DFT results

crystal	space group	system	method	result	measured
Zn3PCl2F	Pm	-	DFT-r2SCAN	ΔH_f -1.20 eV atom⁻¹	-
Zr14NbAg2Hg2Sn	P42/m, No. 84	-	r2SCAN+rVV10	compression modulus 115 GPa	-
Sc2MoO6 (scandium molybdenum oxide)	P42/mnm, No. 136	-	DFT-HSE06	ΔH_f -2.89 eV atom⁻¹	-
Ge3TeSe2	P3m1	-	r2SCAN+rVV10	ΔH_f -0.13 eV atom⁻¹	-
Tb5ZrN6 (terbium zirconium nitride)	C2/m, No. 12	(40-1) surface plane	DFT-r2SCAN	specific surface energy 1.54 J/m^2	-
Cs15NaPd8I16Cl32	Cm	-	HSEsol	ΔH_f -1.22 eV atom⁻¹	-
NaPt4Si4 (sodium platinum silicide)	I422, No. 97	spin polarisation off	DFT-r2SCAN	cell volume per atom 18.0 Å³/atom	-
CsScSe2 (cesium scandium selenide)	R3m, No. 160	-	DFT-r2SCAN	ΔH_f -1.83 eV atom⁻¹	-
W2P (tungsten phosphide)	P4/nmm, No. 129	-	vdW-DF-cx	total magnetic moment per atom 0.00 Bohr magnetons per atom	-
Rb8Zn4Ge4O15(O2)	P21, No. 4	-	DFT-r2SCAN	shear elastic modulus 25 GPa; Young's modulus 65 GPa	-
Ru-Pt compound Ru3Pt	R-3m, No. 166	(0001) surface plane	DFT-r2SCAN	r2SCAN E_ads(H2O, molecular) -0.24 eV	-
ordered TlAlW1.5Mo0.5O8	P3m1, No. 156	-	r2SCAN+rVV10	cell volume per atom 16.1 Å³/atom	-
Na2PbS2 (sodium lead sulfide)	C2/c, No. 15	-	DFT-r2SCAN	high-frequency dielectric constant ε_∞ (r2SCAN) 5.23	-
Fe2P (iron phosphide)	R-3m, No. 166	-	DFT-r2SCAN	ρ 6.19 g/cm3; signed distance to the hull of all other phases (positive above) 120 meV per atom; cohesion energy 4.44 eV atom⁻¹; DOS at E_F 0.86 per eV per atom	Fe2P (P-62m): density 6.9 g/cm³ (X-ray)
WC-type TaC	P-6m2, No. 187	-	DFT-r2SCAN	ρ 13.87 g/cm3; cohesion energy 8.05 eV atom⁻¹; DOS at E_F 0.379 per eV per atom	TaC (B1, Fm-3m): cohesive energy 1635 kJ/mol; TaC (Fm-3m): density 14.3 g/cm³ (298 K)
BeAl2O4 (beryllium aluminum oxide)	Fd-3m, No. 227	-	DFT-r2SCAN	ΔH_f -3.19 eV atom⁻¹	BeAl2O4 (Pnma): formation enthalpy -2301 kJ/mol (298 K, Kubaschewski's thermochemical tables)